Calculated properties

La₂Sc₂InGa₂N₇ in Imm2 was studied in HSE06, where its computed direct band gap equals 1.540 eV. orthorhombic Ca2Si in Pnma was studied in PBEsol, where its calculated density equals 2.249 g/cc, its mean NN distance equals 3.000 Å, its lattice constant a equals 7.463 Å, its b-axis length equals 4.790 Å, its unit-cell edge length c equals 8.941 Å and its mean first-shell distance ⟨R⟩ for the Ca site equals 3.060 Å. Experiment gives Ca2Si (Pnma) a density of 2.17 g/cm³ (PbCl2 type) and a = 7.691, b = 4.817, c = 9.048 Å (powder, diffraction, on the paper's own axes). Within PBE0, Sc₂BiAlO₆ in R3 is found to have a computed direct band gap of 4.434 eV. TlInNP in R3m (6 GPa) was studied in LDA, where its computed Eg equals 0.00 eV. Within revPBE, InGaAlN₃ in Cm (remark: doubtful: it includes the strain energy of another functional's geometry) is found to have a formation enthalpy of -0.54 eV atom⁻¹. Within PBEsol, a sheet of Hf2ZrTi2S10 (+0.5% uniaxial strain in its plane, at right angles to a shortest lattice vector) is found to have an ionization energy of 6.08 eV. Within MACE-MPA-0 (machine-learned potential), orthorhombic tridymite (SiO₂) in C222₁ (-1% (001) biaxial strain) is found to have a volume per atom of 15.5 Å3/atom. Measurements on unstrained SiO2 (C2221) find a volume of 15.08 Å³/atom (diffraction). A free-standing 2D crystal of MnBiAlTe₄ was studied in RPBE, where its highest spin moment of any atom equals 4.084 μB. Co2SiWO7 in Cm was studied in PBEsol, where its magnetic moment per atom equals 0.55 Bohr magnetons per atom. LiAg₃Ir₂O₆ in C2/m (under uniaxial strain of -3% in the [010] direction) was studied in r²SCAN, where its magnetic moment per atom equals 0.17 Bohr magnetons per atom. Within PBEsol, CsCuBr₃ in C222₁ (-0.5% (010) biaxial strain) is found to have a volume per atom of 29.3 Å3/atom. In the lab, unstrained CsCuBr3 (C2221) shows a volume of 30.98 Å³/atom (diffraction). Within PBE, CsCl-type AgZn (+1% (001) biaxial strain) is found to have a volume per atom of 16.1 Å3/atom. Measurements on unstrained AgZn (Pm-3m) find a volume of 15.72 Å³/atom (diffraction). Within LDA, NbNBr in Pmn2₁ is found to have a mean density of states in a window of roughly ±0.2 eV centred on EF of 0.461 states/eV per atom. Within PET-OMat-S (machine-learned potential), W₂NbCrN₄ in P3m1 is found to have a volume per atom of 10.1 Å3/atom. Within PBEsol, WZ GaAs is found to have a computed Eg of 0.19 eV. Experimentally, GaAs (phase not stated) has a band gap of 1.43 eV (low-temperature grown). Within PBEsol, a free-standing 2D crystal of GeSe (biaxial in-plane strain ε = +3.2%) is found to have a harmonic mean of the directional hole effective masses of 0.262 m_0, a strain energy of 15.31 meV atom⁻¹ and an average in-plane stress (tensile positive) of 1.757 N/m. ordered Sc₀.₅In₀.₅N in P4/mmm (ε = +1.5% along [001], all other strain components zero) was studied in WC, where its CBM effective mass equals 0.11 m_0. Within PBEsol, InBiGaAlSb₄ in Aem2 (-2% (100) biaxial strain) is found to have a computed Eg of 0.00 eV. Within r²SCAN, InAlN2 in P-6m2 (at 4 GPa) is found to have a lattice constant a of 3.538 Å, a unit-cell edge length c of 4.552 Å, a calculated density of 5.713 g/cc, a mean NN distance of 2.043 Å, a shortest In–neighbor distance in the first coordination shell of 2.043 Å and a longest In–neighbour distance in the first coordination sphere of 2.043 Å. CrAuZn₂ in P4/mmm was studied in PET-OMat-S (machine-learned potential) (remark: not the ground state), where its volume per atom equals 15.4 Å3/atom. Within PBEsol, AgLiSb₂Br₁₂ in R-3m (5 GPa) is found to have a computed Eg of 0.00 eV. Within PBEsol, Na₂O in Pn-3m is found to have a c11 of 27.16 GPa, a c12 of 31.91 GPa and a c44 of 14.51 GPa. beta-GaS (starting from the P63/mmc structure) was studied in GW (G0W0@PBE), where its computed Eg equals 2.45 eV. In the lab, it shows a band gap of 2.5 eV. Within PET-OMat-S (machine-learned potential), CsCl-type RuAl (remark: without LO-TO splitting) is found to have a highest Γ-point phonon frequency of 305 1/cm.